VRh (space group P4/mmm) (at 9 GPa) was studied in rMS-RPBEl, where its cell volume per atom equals 13 Å3/atom. In experiments on VRh (P4/mmm) at ambient pressure, the volume is 13.58 Å³/atom (diffraction).
N₂Sc₃Sn (space group P6₃/mmc, #194) (at 6 GPa) was studied in r2SCAN, where its cell volume per atom equals 14 Å3/atom.
Within PET-OMAD-S (machine-learned potential), MgCu2SnS4 (space group I-42m) is found to have a cell volume per atom of 20 Å3/atom.
Within WC, rhombohedral potassium niobate (-3% biaxial strain in the (11-20) plane) is found to have a cell volume per atom of 12 Å3/atom. Experimentally, unstrained KNbO3 (P4mm) has a volume of 12.98 Å³/atom (diffraction).